Relaxed structures from a DFT study of Mn on Ce's site in CeO2 (Fm-3m)

They can include metastable forms and reference structures, such as a clean host or a free molecule. Learned potentials proposed many of the starting structures, and made any amorphous part.

A periodic cell (Ce38MnO78, charge +3), relaxed in r2SCAN:
117
Lattice="-8.1565 5.4377 8.1565 -8.1565 -8.1565 5.4377 8.1565 5.4377 8.1565" pbc="T T T"
O -1.581 -1.584 1.568
Ce -2.776 -0.116 2.769
O -1.322 1.342 3.881
O -4.09 -4.105 4.136
O -4.089 -1.415 4.086
O -4.063 1.298 4.053
O -1.369 -1.373 4.17
O 1.402 1.397 4.195
Ce -5.439 -0.051 5.427
Ce 0.016 0.001 5.423
Ce -2.665 2.693 5.377
Ce -2.716 -2.734 5.486
Ce 2.772 2.748 5.495
Ce -5.378 -5.387 5.551
O -6.573 3.869 6.574
O -4.064 1.351 6.743
O -1.344 1.357 6.701
O -6.784 -3.991 6.809
O -6.815 -1.362 6.798
O -4.076 -1.362 6.798
O -1.345 -1.361 6.798
O -6.784 1.268 6.785
O 1.372 1.358 6.842
O -3.947 4.056 6.755
O -1.28 4.077 6.788
O 1.461 4.087 6.807
O 4.281 4.094 6.833
O -4.063 -4.073 6.852
O -6.573 -6.592 7.02
Ce -5.377 2.667 8.043
Ce -2.717 0.012 8.11
Ce 0.009 2.729 8.133
Ce -8.04 -5.375 8.214
Ce -5.442 -2.673 8.169
Ce -8.168 0.015 8.16
Mn -8.153 5.437 8.155
Ce -2.733 5.436 8.156
Ce 2.736 5.437 8.158
O -7.213 4.498 9.101
O -1.37 -1.349 9.426
O -9.475 -4.087 9.508
O -6.769 -4.034 9.535
O -4.062 -4.02 9.541
O -9.526 -1.406 9.514
O -6.811 -1.265 9.516
O -4.092 -1.308 9.511
O -4.091 1.385 9.458
O -1.387 1.375 9.471
O 1.321 1.352 9.523
O -6.832 1.557 9.501
O 3.951 4.036 9.539
O -4.28 4.112 9.5
O -1.456 4.088 9.506
O 1.281 4.068 9.517
O -9.553 1.242 9.554
Ce -2.777 -2.606 10.827
Ce -5.49 0.06 10.85
Ce -0.114 0.055 10.811
Ce -2.766 2.776 10.844
Ce -8.165 -2.696 10.887
Ce -10.924 -0.059 10.904
Ce -8.269 2.661 10.94
Ce 2.666 2.657 10.902
Ce -0.006 5.413 10.866
Ce -5.375 5.556 10.946
O -1.582 -1.137 12.029
O -6.805 4.102 12.081
O -9.614 -1.369 12.244
O -6.875 -1.351 12.236
O -4.206 -1.319 12.213
O -6.836 1.364 12.228
O -4.117 1.408 12.181
O -1.399 1.474 12.196
O 1.347 3.982 12.236
O -4.072 4.14 12.246
O -1.369 4.122 12.236
O -1.319 6.803 12.242
O 1.389 6.75 12.22
O -12.436 -1.395 12.252
O 1.324 1.158 12.25
O -9.545 1.341 12.28
O -4.037 6.849 12.285
Ce -2.778 0.069 13.476
Ce 0.116 8.089 13.537
Ce -8.149 -0.013 13.618
Ce -5.455 2.741 13.577
Ce -0.011 2.7 13.59
Ce -2.7 5.451 13.617
O -0.936 -1.774 14.533
O -6.696 -1.369 14.945
O -3.875 -1.377 14.921
O -1.349 1.203 14.931
O -6.784 1.358 14.909
O -4.083 1.371 14.89
O -9.437 -1.362 14.965
O -12.104 -1.339 14.994
O -9.499 1.36 15.049
O -6.792 4.076 14.952
O -4.079 4.076 14.954
O -1.362 4.076 14.952
O -4.081 6.782 15.018
O -1.35 6.949 14.979
O -0.936 9.929 15.373
Ce -5.387 -0.033 16.257
Ce -8.141 2.716 16.329
Ce -2.701 2.702 16.29
Ce -5.456 5.412 16.33
Ce -10.821 0.024 16.374
Ce -2.779 8.086 16.433
O -6.757 1.319 17.555
O -4.04 1.304 17.622
O -4.072 4.013 17.66
O -4.117 6.745 17.727
O -6.807 4.051 17.828
O -9.48 1.374 17.873
Ce -5.377 2.599 18.962
O -7.214 3.658 20.802

A periodic cell (Ce38MnO78, charge +1, atomic moments summing to 1.9 μB), relaxed in r2SCAN:
117
Lattice="-8.1565 5.4377 8.1565 -8.1565 -8.1565 5.4377 8.1565 5.4377 8.1565" pbc="T T T"
O -1.001 -0.999 1.008
Ce -2.737 0.081 2.743
O 1.347 1.359 3.93
O -4.063 -4.054 4.046
O -1.363 -1.353 3.957
O -4.085 -1.32 4.088
O -4.093 1.394 4.101
O -1.371 1.37 4.186
Ce -5.42 -5.413 5.359
Ce -2.712 -2.704 5.422
Ce -0.009 0.003 5.433
Ce 2.687 2.707 5.399
Ce -5.445 0.019 5.451
Ce -2.754 2.738 5.472
O -7.159 -7.149 6.439
O 1.353 1.362 6.736
O -6.793 -4.196 6.792
O -4.074 -4.066 6.76
O -6.794 -1.356 6.798
O -4.077 -1.357 6.798
O -1.365 -1.356 6.799
O -4.074 1.352 6.835
O -1.366 1.362 6.842
O -6.794 1.484 6.8
O -4.234 4.081 6.808
O -1.439 4.082 6.8
O 1.29 4.08 6.793
O 3.961 4.081 6.786
O -7.159 4.434 7.157
Ce -5.445 -2.732 8.145
Ce -0.005 2.724 8.15
Ce -8.235 -5.415 8.173
Ce -8.15 0.009 8.159
Ce -2.713 -0.009 8.174
Ce -5.421 2.698 8.235
Mn 8.154 5.439 8.157
O -9.533 -4.057 9.517
O -6.818 -4.085 9.516
O -4.095 -4.108 9.494
O -6.794 -1.402 9.515
O -4.086 -1.393 9.508
O -9.513 -1.296 9.516
O -6.786 1.255 9.524
O -4.063 1.34 9.549
O -1.339 1.362 9.527
O 1.376 1.363 9.496
O -9.502 1.51 9.513
O -3.963 4.069 9.517
O -1.29 4.077 9.516
O 1.437 4.082 9.514
O 4.235 4.093 9.515
O -1.365 -1.36 9.638
O -6.551 3.835 9.749
Ce -2.737 -2.795 10.853
Ce -8.153 -2.71 10.877
Ce -10.844 0.041 10.86
Ce -5.406 -0.033 10.892
Ce 0.077 0.019 10.857
Ce -8.079 2.705 10.895
Ce -2.689 2.682 10.891
Ce 2.753 2.756 10.861
Ce -5.42 5.362 10.889
Ce 0.005 5.432 10.873
O -9.446 -1.354 12.234
O -6.72 -1.361 12.238
O -3.922 -1.369 12.235
O -12.119 -1.346 12.235
O -1.348 1.215 12.238
O -9.497 1.362 12.226
O 1.369 1.469 12.227
O -4.079 4.049 12.231
O -1.357 4.018 12.235
O 1.363 4.126 12.237
O -4.087 6.763 12.222
O -1.375 6.78 12.232
O 1.338 6.809 12.236
O -4.072 1.348 12.272
O -6.782 1.361 12.254
O -6.806 4.087 12.319
O -1.002 -1.715 12.589
Ce -10.882 -2.717 13.594
Ce -5.434 -2.717 13.595
Ce -8.163 0 13.601
Ce -5.437 2.713 13.618
Ce 0.007 2.715 13.593
Ce -2.718 5.416 13.587
Ce -0.08 8.14 13.577
Ce -2.739 0.017 13.672
O -1.606 9.286 14.71
O -12.39 -1.357 14.941
O -9.521 1.362 14.909
O -1.352 1.446 14.949
O -4.079 6.802 14.922
O -9.597 -1.36 14.952
O -6.868 -1.357 14.958
O -4.197 -1.358 14.967
O -6.803 1.362 15.017
O -4.079 1.359 14.986
O -6.802 4.081 14.953
O -4.08 4.081 14.954
O -1.351 4.081 14.953
O -1.353 6.717 14.959
O -1.607 -1.123 15.199
Ce -2.738 8.144 16.236
Ce -10.912 -0.012 16.279
Ce -8.166 2.722 16.318
Ce -2.719 2.746 16.32
Ce -5.437 5.449 16.289
Ce -5.47 0.017 16.353
O -9.529 1.355 17.566
O -6.807 4.076 17.588
O -4.071 6.814 17.638
O -4.087 1.399 17.687
O -4.081 4.113 17.674
O -6.811 1.365 17.818
Ce -5.42 2.8 19.018
O -6.551 4.327 20.157

A periodic cell (Ce38MnO78, charge -1, atomic moments summing to 3.8 μB), relaxed in r2SCAN with forces of up to 0.18 eV/Å left:
117
Lattice="-8.1565 5.4377 8.1565 -8.1565 -8.1565 5.4377 8.1565 5.4377 8.1565" pbc="T T T"
O -1.463 -1.471 1.466
Ce -2.695 -0.054 2.7
O -4.074 -4.087 4.084
O -4.072 -1.386 4.07
O -1.353 -1.353 4.129
O -4.076 1.337 4.077
O -1.355 1.358 4.054
O 1.358 1.357 4.053
Ce -5.406 -5.43 5.437
Ce -2.706 -2.726 5.439
Ce -5.435 -0.009 5.436
Ce 0.001 -0.007 5.446
Ce -2.724 2.698 5.438
Ce 2.728 2.698 5.438
O -6.857 -6.83 6.739
O -6.695 3.969 6.698
O -6.79 -4.11 6.803
O -4.072 -4.085 6.801
O -6.792 -1.404 6.787
O -4.075 -1.366 6.798
O -1.361 -1.365 6.826
O -6.804 1.3 6.801
O -4.078 1.349 6.793
O -1.361 1.351 6.792
O 1.363 1.351 6.793
O -4.036 4.083 6.8
O -1.349 4.069 6.799
O 1.352 4.069 6.799
O 4.039 4.083 6.801
Ce -8.154 -5.433 8.187
Ce -5.431 -2.732 8.161
Ce -8.155 -0.035 8.152
Ce -2.73 -0.01 8.165
Ce -5.474 2.734 8.156
Ce 0.001 2.721 8.152
Ce -2.717 5.431 8.154
Ce 2.719 5.43 8.154
O -9.514 -4.094 9.521
O -6.794 -4.093 9.523
O -4.071 -4.106 9.521
O -9.521 -1.395 9.519
O -6.789 -1.395 9.518
O -4.08 -1.38 9.51
O -9.507 1.301 9.502
O -6.804 1.3 9.504
O -4.075 1.347 9.528
O -1.357 1.357 9.507
O 1.357 1.356 9.508
O -4.035 4.083 9.512
O -1.35 4.073 9.515
O 1.351 4.074 9.516
O 4.037 4.083 9.512
O -1.358 -1.354 9.555
O -6.694 3.967 9.622
Ce 0 0.01 10.849
Ce -8.156 2.732 10.84
Ce -2.695 -2.772 10.902
Ce -8.155 -2.732 10.879
Ce -10.876 -0.012 10.865
Ce -5.435 -0.012 10.867
Ce -2.718 2.712 10.87
Ce 2.72 2.712 10.87
Ce -5.459 5.384 10.856
Ce 0.001 5.432 10.877
O -12.263 -1.359 12.236
O -9.517 -1.366 12.231
O -6.795 -1.367 12.232
O -4.048 -1.359 12.237
O -9.522 1.35 12.228
O -1.361 1.338 12.228
O 1.366 1.338 12.23
O -6.787 1.35 12.227
O -4.079 1.35 12.243
O -4.083 4.053 12.225
O -1.355 4.063 12.235
O 1.357 4.063 12.233
O -4.078 6.774 12.234
O -1.365 6.785 12.231
O 1.367 6.785 12.232
O -1.298 -1.388 12.302
O -6.802 4.084 12.285
Mn 0.001 -1.871 13.598
Ce -8.155 0.004 13.584
Ce -2.748 0.008 13.596
Ce -5.449 2.712 13.596
Ce 0.001 2.696 13.595
Ce -2.719 5.429 13.592
Ce 0.001 8.171 13.629
O -12.26 -1.359 14.949
O -1.297 -1.392 14.897
O -9.511 1.35 14.938
O -6.801 1.351 14.939
O -1.361 4.034 14.944
O -4.076 6.785 14.949
O -1.456 9.408 14.852
O -9.518 -1.366 14.953
O -6.792 -1.365 14.953
O -4.051 -1.359 14.951
O -1.366 1.328 14.959
O -4.085 1.354 14.958
O -6.793 4.073 14.981
O -4.078 4.071 14.955
O -1.35 6.738 14.958
Ce -10.873 -0.019 16.316
Ce -5.439 -0.019 16.317
Ce -8.155 2.712 16.317
Ce -2.723 2.705 16.318
Ce -5.426 5.427 16.322
Ce -2.68 8.172 16.311
O -9.513 1.365 17.631
O -6.798 1.365 17.631
O -4.083 1.332 17.679
O -6.797 4.084 17.713
O -4.075 4.057 17.665
O -4.08 6.785 17.684
Ce -5.46 2.665 19.058
O -6.859 4.05 20.457

A periodic cell (Ce38MnO78, atomic moments summing to 2.9 μB), relaxed in r2SCAN:
117
Lattice="-8.1565 5.4377 8.1565 -8.1565 -8.1565 5.4377 8.1565 5.4377 8.1565" pbc="T T T"
Ce -2.686 0.081 2.681
O -1.352 -1.361 3.944
O -4.076 -4.083 4.075
O -4.078 -1.354 4.07
O -4.053 1.371 4.065
O -1.333 1.355 4.146
O 1.389 1.379 4.098
Ce -2.719 -2.72 5.406
Ce -5.427 -0.028 5.42
Ce 0.015 0.007 5.443
Ce -2.717 2.723 5.441
Ce -5.471 -5.476 5.453
Ce 2.71 2.738 5.452
O -1.349 -1.36 6.73
O -6.986 -6.982 6.84
O -6.786 -4.161 6.809
O -4.08 -4.087 6.784
O -6.791 -1.395 6.803
O -4.069 -1.375 6.789
O -6.753 1.326 6.785
O -4.047 1.339 6.781
O -1.336 1.357 6.825
O 1.374 1.357 6.812
O -4.147 4.062 6.807
O -1.408 4.08 6.809
O 1.305 4.083 6.805
O 3.992 4.099 6.81
O -6.984 4.029 6.986
Ce -5.385 2.647 8.136
Ce -8.204 -5.437 8.161
Ce -5.433 -2.732 8.161
Ce -8.144 0.002 8.155
Ce -2.702 -0.018 8.15
Ce 0.009 2.704 8.174
Ce -2.724 5.431 8.169
Mn -7.552 5.231 8.366
O -9.015 4.384 9.209
O -9.534 -4.064 9.527
O -6.81 -4.053 9.529
O -4.082 -4.084 9.507
O -4.081 -1.357 9.508
O -1.345 -1.369 9.456
O -9.519 -1.307 9.521
O -6.797 -1.34 9.517
O -4.069 1.344 9.501
O -1.361 1.34 9.544
O -6.786 1.395 9.518
O 1.359 1.356 9.526
O -9.513 1.489 9.519
O -6.604 4.132 9.468
O -4 4.063 9.541
O -1.304 4.075 9.52
O 1.439 4.07 9.528
O 4.268 4.078 9.513
Ce -8.131 2.751 10.846
Ce -8.168 -2.708 10.883
Ce -2.72 -2.706 10.881
Ce -10.883 0.022 10.871
Ce -5.436 -0.004 10.885
Ce -0.058 -0.048 10.925
Ce -2.697 2.718 10.883
Ce 2.747 2.699 10.871
Ce 0.009 5.435 10.881
Ce -5.384 5.463 10.951
O -1.487 -1.266 12.137
O -12.278 -1.357 12.241
O -9.55 -1.358 12.24
O -4.14 -1.354 12.24
O -6.832 -1.349 12.232
O 1.373 1.249 12.241
O -9.508 1.366 12.209
O -6.798 1.378 12.238
O -4.082 1.372 12.228
O 1.369 4.027 12.233
O -6.782 4.087 12.225
O -1.349 4.093 12.243
O -4.058 6.802 12.248
O -1.355 6.805 12.239
O 1.371 6.765 12.224
O -1.343 1.395 12.252
O -4.066 4.084 12.264
Ce -5.448 -2.707 13.593
Ce -8.172 0.005 13.587
Ce -2.72 -0.006 13.591
Ce -5.428 2.711 13.61
Ce 0.003 2.707 13.605
Ce -2.703 5.435 13.612
Ce -0.042 8.155 13.599
O -1.556 9.364 14.728
O -4.165 -1.37 14.949
O -9.518 1.364 14.91
O -12.305 -1.363 14.968
O -9.561 -1.365 14.956
O -6.848 -1.355 14.952
O -6.799 1.36 14.976
O -4.084 1.365 14.967
O -1.343 1.444 14.958
O -6.789 4.081 14.982
O -4.076 4.085 14.974
O -1.35 4.096 14.963
O -4.051 6.816 14.957
O -1.322 6.754 14.969
O -1.555 -1.143 15.112
Ce -2.683 8.197 16.232
Ce -10.871 0.02 16.306
Ce -5.442 -0.003 16.324
Ce -8.156 2.712 16.311
Ce -2.727 2.731 16.318
Ce -5.432 5.447 16.342
O -9.495 1.37 17.575
O -6.789 1.345 17.745
O -4.089 1.368 17.692
O -4.087 4.078 17.693
O -4.082 6.794 17.668
O -6.795 4.069 17.774
Ce -5.466 2.707 19.067
O -6.865 3.828 20.637

A periodic cell (Ce38MnO78, charge +2, atomic moments summing to 1 μB), relaxed in r2SCAN:
117
Lattice="-8.1565 5.4377 8.1565 -8.1565 -8.1565 5.4377 8.1565 5.4377 8.1565" pbc="T T T"
O -1.606 -1.609 1.59
Ce -2.761 -0.102 2.752
O -1.333 1.345 3.905
O -4.089 -4.101 4.133
O -4.087 -1.406 4.086
O -4.066 1.308 4.062
O -1.361 -1.366 4.17
O 1.387 1.382 4.197
Ce -5.439 -0.039 5.431
Ce 0.011 0 5.431
Ce -2.672 2.696 5.389
Ce -5.392 -5.4 5.543
Ce -2.715 -2.73 5.48
Ce 2.761 2.74 5.49
O -6.549 3.844 6.562
O -1.35 1.355 6.721
O -4.07 -4.078 6.848
O -6.794 -3.988 6.807
O -6.809 -1.362 6.804
O -4.077 -1.36 6.802
O -1.348 -1.361 6.804
O -6.796 1.265 6.798
O -4.071 1.354 6.758
O 1.367 1.355 6.849
O -3.948 4.064 6.775
O -1.283 4.075 6.796
O 1.451 4.082 6.808
O 4.258 4.083 6.829
O -6.551 -6.568 7.043
Ce -2.715 0.007 8.127
Ce -5.391 2.676 8.062
Ce 0.007 2.722 8.145
Ce -8.057 -5.396 8.196
Ce -5.437 -2.683 8.175
Ce -8.17 0.006 8.163
Mn -8.151 5.436 8.16
Ce -2.727 5.435 8.162
Ce 2.728 5.436 8.163
O -7.194 4.479 9.149
O -1.361 -1.357 9.435
O -9.483 -4.09 9.515
O -6.774 -4.047 9.531
O -4.065 -4.032 9.543
O -9.525 -1.411 9.521
O -6.807 -1.284 9.521
O -4.087 -1.317 9.521
O -9.543 1.238 9.545
O -4.089 1.377 9.472
O -1.382 1.367 9.489
O 1.327 1.352 9.531
O -6.821 1.529 9.509
O 3.949 4.047 9.533
O -4.258 4.098 9.511
O -1.449 4.081 9.514
O 1.282 4.068 9.521
Ce -0.1 0.037 10.843
Ce -8.164 -2.708 10.889
Ce -2.76 -2.621 10.853
Ce -10.918 -0.052 10.905
Ce -5.484 0.049 10.861
Ce -8.257 2.676 10.921
Ce 2.671 2.665 10.903
Ce -2.761 2.766 10.855
Ce -0.007 5.42 10.873
Ce -5.396 5.538 10.926
O -1.606 -1.115 12.017
O -6.803 4.092 12.098
O -9.605 -1.368 12.246
O -6.875 -1.356 12.242
O -4.207 -1.333 12.229
O -6.83 1.362 12.23
O -4.109 1.396 12.196
O -1.387 1.476 12.217
O 1.349 3.999 12.241
O -4.072 4.129 12.249
O -1.37 4.125 12.242
O -1.327 6.804 12.246
O 1.381 6.762 12.23
O -12.414 -1.384 12.253
O 1.334 1.184 12.253
O -9.539 1.346 12.274
O -4.05 6.84 12.278
Ce -2.768 0.054 13.5
Ce -8.15 -0.008 13.617
Ce -5.454 2.738 13.582
Ce -0.012 2.707 13.598
Ce -2.709 5.453 13.618
Ce 0.1 8.112 13.564
O -0.952 -1.761 14.579
O -3.898 -1.369 14.934
O -1.359 1.219 14.944
O -6.79 1.36 14.912
O -4.086 1.371 14.905
O -9.439 -1.362 14.968
O -6.706 -1.368 14.953
O -12.105 -1.35 14.986
O -9.506 1.359 15.041
O -6.794 4.077 14.96
O -4.081 4.077 14.959
O -1.366 4.075 14.958
O -4.087 6.782 15.012
O -1.36 6.933 14.976
O -0.953 9.913 15.336
Ce -5.396 -0.026 16.271
Ce -8.146 2.715 16.331
Ce -2.707 2.7 16.3
Ce -5.453 5.415 16.337
Ce -10.83 0.018 16.373
Ce -2.768 8.098 16.42
O -6.77 1.334 17.564
O -4.05 1.312 17.641
O -4.073 4.024 17.667
O -4.109 6.757 17.724
O -6.803 4.06 17.821
O -9.49 1.37 17.858
Ce -5.395 2.616 18.992
O -7.195 3.673 20.765

A periodic cell (Ce19MnO40, charge +3), relaxed in r2SCAN with forces of up to 0.35 eV/Å left:
60
Lattice="-2.7188 5.4377 8.1565 8.1565 5.4377 2.7188 -8.1565 5.4377 -2.7188" pbc="T T T"
O -4.219 4.056 -1.339
O -6.68 6.929 -1.239
Ce -5.485 5.511 0.001
Ce -2.793 8.067 -0.031
Ce -2.814 2.816 0.109
O -1.266 9.608 1.141
O 1.143 9.58 1.103
O 1.339 4.13 1.289
O 1.451 6.84 1.341
O -1.358 6.871 1.295
O -4.027 9.502 1.303
O -4.111 4.111 1.399
O -1.38 4.187 1.359
O -6.821 6.814 1.392
O -4.101 6.809 1.4
Ce -0.004 2.733 2.668
Ce -2.73 5.436 2.736
Ce 2.725 5.41 2.674
Ce 0 8.106 2.695
Ce -5.46 8.171 2.707
Ce -2.763 10.943 2.653
O -1.381 9.504 3.938
O 1.333 9.508 3.936
O 1.395 4.099 4.043
O -1.375 6.796 3.955
O 3.953 6.8 4.034
O -4.111 9.54 4.024
O -4.082 12.23 4.023
O -1.368 4.063 4.111
O 1.296 6.8 4.051
O -6.875 9.463 4.06
O -9.7 9.605 4.142
O -1.378 12.212 4.065
O 6.585 6.968 4.162
O -4.089 6.779 4.275
Ce -2.642 8.241 5.332
Ce -2.728 13.503 5.334
Ce -0.002 5.483 5.388
Ce 2.667 8.136 5.406
Ce -5.468 10.833 5.412
Ce -0.021 10.891 5.371
O -1.248 6.954 6.557
O 1.31 9.488 6.708
O -1.41 9.609 6.711
O -4.088 12.153 6.732
O 1.385 6.743 6.79
O -4.136 9.29 6.772
O 4.031 9.482 6.826
O -6.77 12.19 6.799
O 1.348 12.186 6.778
O -1.355 12.309 6.763
O -2.845 6.138 8
Ce 2.61 10.779 8.029
Ce -0.061 8.115 8.112
Ce -2.723 10.878 8.124
Ce 0.066 13.52 8.129
Mn -2.779 15.462 8.058
O 1.375 9.459 9.444
O 1.591 12.209 9.474
O 4.171 9.494 9.585

A periodic cell (Ce38MnO78, charge +1, atomic moments summing to 1.9 μB), relaxed in r2SCAN:
117
Lattice="-8.1565 5.4377 8.1565 -8.1565 -8.1565 5.4377 8.1565 5.4377 8.1565" pbc="T T T"
O -1.548 -1.549 1.545
Ce -2.729 -0.088 2.741
O -1.355 1.361 3.912
O -4.08 -4.087 4.114
O -4.077 -1.389 4.068
O -4.073 1.323 4.07
O -1.363 -1.34 4.156
O 1.355 1.362 4.159
Ce -5.434 -0.01 5.444
Ce 0.005 -0.001 5.444
Ce -2.703 2.706 5.404
Ce -5.411 -5.428 5.523
Ce -2.706 -2.731 5.451
Ce 2.742 2.701 5.453
O -6.603 3.894 6.608
O -1.362 1.365 6.727
O -4.085 -4.086 6.821
O -6.817 -4.011 6.775
O -6.809 -1.367 6.785
O -4.081 -1.358 6.785
O -1.36 -1.362 6.827
O -6.816 1.291 6.79
O -4.081 1.364 6.783
O 1.369 1.36 6.827
O -3.98 4.092 6.772
O -1.298 4.079 6.783
O 1.433 4.085 6.787
O 4.207 4.077 6.784
O -6.6 -6.613 6.987
Ce -5.457 -2.703 8.14
Ce -2.737 0.021 8.125
Ce 0.015 2.747 8.127
Ce -8.069 -5.429 8.176
Ce -8.165 0.001 8.155
Ce -5.464 2.749 8.164
Ce -2.71 5.434 8.152
O -9.497 -4.081 9.508
O -6.784 -4.087 9.504
O -4.083 -4.061 9.509
O -9.523 -1.393 9.514
O -6.808 -1.365 9.507
O -4.098 -1.353 9.492
O -1.383 -1.337 9.502
O -9.535 1.275 9.509
O -6.818 1.335 9.497
O -4.083 1.367 9.52
O -1.355 1.379 9.468
O 1.351 1.378 9.508
O -4.057 4.094 9.495
O -1.358 4.087 9.507
O 1.337 4.087 9.504
O 3.998 4.079 9.508
O -6.735 4.017 9.589
Ce -2.805 -2.704 10.789
Ce -0.019 0.085 10.784
Ce -5.464 5.427 10.849
Ce -8.157 -2.717 10.864
Ce -10.895 -0.015 10.894
Ce -5.472 0.021 10.857
Ce -8.15 2.747 10.851
Ce 2.706 2.701 10.893
Ce -2.737 2.755 10.854
Ce 0.008 5.429 10.86
O -1.464 -1.256 12.14
O -12.401 -1.364 12.233
O -9.574 -1.355 12.228
O -6.831 -1.356 12.232
O -4.115 -1.337 12.207
O 1.347 1.247 12.213
O -6.797 1.366 12.217
O -4.096 1.382 12.239
O -1.383 1.389 12.197
O 1.355 4.028 12.229
O -4.079 4.091 12.23
O -1.363 4.09 12.23
O -1.331 6.789 12.229
O 1.379 6.788 12.229
O -9.524 1.358 12.254
O -6.809 4.091 12.283
O -4.059 6.815 12.255
O 0.981 -1.616 12.492
Mn -0.449 -2.266 13.147
Ce -5.424 -2.714 13.584
Ce -8.152 0.013 13.589
Ce -2.807 0.095 13.573
Ce -5.464 2.745 13.593
Ce -0.014 2.717 13.58
Ce -2.722 5.455 13.591
Ce 0.09 8.13 13.583
O -1.097 -1.609 14.58
O -12.135 -1.356 14.946
O -6.724 -1.359 14.942
O -3.955 -1.338 14.939
O -1.385 1.273 14.938
O -6.808 1.362 14.924
O -4.098 1.378 14.941
O -1.367 4.087 14.942
O -1.368 6.947 14.949
O -9.452 -1.356 14.952
O -9.515 1.359 15.008
O -6.8 4.078 15.018
O -4.08 4.086 14.951
O -4.08 6.784 14.991
O -1.096 9.894 15.215
Ce -10.85 -0.018 16.33
Ce -5.422 -0.019 16.291
Ce -8.161 2.721 16.328
Ce -2.708 2.721 16.314
Ce -5.429 5.423 16.324
Ce -2.728 8.131 16.403
O -6.793 1.358 17.589
O -4.072 1.327 17.654
O -4.069 4.043 17.664
O -4.09 6.787 17.709
O -9.525 1.36 17.795
O -6.8 4.094 17.794
Ce -5.412 2.628 19.02

A periodic cell (Ce19MnO40, charge +1, atomic moments summing to 1.9 μB), relaxed in r2SCAN with forces of up to 0.13 eV/Å left:
60
Lattice="-2.7188 5.4377 8.1565 8.1565 5.4377 2.7188 -8.1565 5.4377 -2.7188" pbc="T T T"
O -4.174 4.056 -1.352
O -6.583 7.007 -1.136
Ce -2.771 2.755 -0.101
Ce -0.009 5.439 -0.003
Ce -5.46 5.482 0.018
Ce -2.778 8.08 -0.002
Mn -0.169 10.152 0.16
O -4.109 6.783 1.338
O 1.145 9.611 1.279
O -1.359 3.836 1.383
O -4.092 4.08 1.376
O 1.365 4.19 1.367
O -1.399 6.665 1.364
O 3.971 6.784 1.375
O 1.315 6.872 1.352
O -1.347 9.382 1.354
O -4.062 9.494 1.389
O -6.812 6.772 1.464
Ce -2.719 5.373 2.733
Ce 2.744 5.432 2.724
Ce -5.447 8.137 2.749
Ce 0.12 2.762 2.764
Ce -0.003 8.068 2.785
Ce -2.758 10.793 2.772
O 7.501 6.212 3.368
O -1.357 12.199 3.871
O -4.066 6.738 4.002
O 1.351 9.482 4.03
O 1.394 4.07 4.085
O -1.351 6.74 4.059
O 1.421 6.782 4.104
O 4.279 6.777 4.082
O -6.863 9.515 4.087
O -4.098 9.492 4.092
O -1.379 9.466 4.084
O -4.057 12.195 4.073
O -1.324 4.049 4.157
O -9.671 9.61 4.227
Ce 2.741 8.151 5.45
Ce -0.005 10.849 5.424
Ce -5.446 10.892 5.435
Ce -2.7 13.589 5.42
Ce -0.034 5.475 5.514
Ce -2.724 8.115 5.48
O -4.311 6.993 6.585
O -1.242 6.946 6.704
O -1.345 12.282 6.714
O 1.413 6.804 6.811
O 1.357 9.529 6.751
O -4.122 9.612 6.828
O -1.391 9.585 6.814
O -6.738 12.186 6.789
O 1.353 12.242 6.845
O -4.06 12.313 6.785
O 4.08 9.471 6.874
Ce -0.04 13.606 8.136
Ce -0.015 8.162 8.15
Ce 2.689 10.925 8.151
O 1.399 9.494 9.516
O 4.161 9.608 9.72
